Simulation summary

Formula & Symmetry & Functional & Volume [Å³ per atom] & experimental value \\
\hline
orthorhombic GaAl$_3$Sb$_4$ & Amm2 & PBEsol+D3(BJ) & 28.3 & - \\
beta-MoSi$_2$ & - & BEEF-vdW & 13.5 & MoSi2 (I4/mmm): volume 13.42 Å³/atom (diffraction) \\